GGA-PBEsol run on Au3Ag2Sn (space group C2/m) finished: volume = 17.9 Å³ per atom
PBE+D3(BJ) run on WMo3S5Se3 (space group Pm) finished: shortest distance from Mo to its first shell of neighbours = 2.396 Å, longest distance from Mo to its first shell of neighbours = 2.531 Å
PBE+D3(BJ) run on WMoN2F2 (space group P-6m2) (remark: doubtful) finished: density = 7.936 g/cm³, lattice constant c = 10.13 Å
GLLB-SC run on Hf2ZrGeO8 (space group Cm) finished: calculated smallest direct gap = 4.985 eV
PBE+D3(BJ) run on Mo2SSe2Te (space group P3m1) finished: lattice constant a = 3.298 Å, lattice constant c = 12.79 Å, density = 7.024 g/cm³, mean distance to the nearest neighbour = 2.521 Å, shortest distance from Te to its first shell of neighbours = 2.708 Å, longest distance from Te to its first shell of neighbours = 2.708 Å
GGA-PBEsol run on CuInPCl (space group I212121), (001)-plane biaxial strain: +2% finished: volume = 22.8 Å³ per atom
GGA-PBEsol run on WMoN2 (space group Cm) finished: lattice constant a = 9.830 Å, lattice constant b = 5.679 Å, lattice constant c = 5.673 Å, density = 12.91 g/cm³, mean distance to the nearest neighbour = 2.142 Å, β of the conventional cell = 90.06 °
PET-MAD-S 1.6 (machine-learned potential) run on Ag6ZnIn (space group P4/mmm), -0.8% [100] uniaxial strain finished: volume = 17.5 Å³ per atom
mBJ run on W2Se3Te (space group P3m1), at p = 4 GPa finished: hole mass (harmonic mean over directions) = 0.838 m_e
PET-MAD-S 1.6 (machine-learned potential) run on TiSi4C5 (space group I-4m2) finished: lowest optical phonon at the zone centre (negative if imaginary) = 170.0 cm⁻¹
GGA-PBEsol run on β-Cu2HgI4 (space group I-42m), (100)-plane biaxial strain: +2.4% finished: volume = 32.4 Å³ per atom; vs observed: unstrained Cu2HgI4 (I-42m): volume = 32.45 Å³/atom (diffraction)
GLLB-SC run on Sn3SO6, two-dimensional crystal finished: electron effective mass = 0.53 electron masses
GGA-PBEsol run on Zr2InSi (space group P63/mmc) finished: density of states within about 0.2 eV of the Fermi level = 0.607 states/eV per atom
GGA-PBE run on CuSn4 (space group Ccce) (remark: doubtful) finished: density of states within about 0.2 eV of the Fermi level = 0.430 states/eV per atom
r²SCAN run on rock-salt ZrN (space group Fm-3m), +2.4% biaxial strain in the (001) plane (remark: without LO-TO splitting) finished: highest zone-center phonon = 504 cm⁻¹
SevenNet-l3i5 (machine-learned potential) run on Mg2CuZnO4 (space group P4mm) finished: bulk modulus = 161 GPa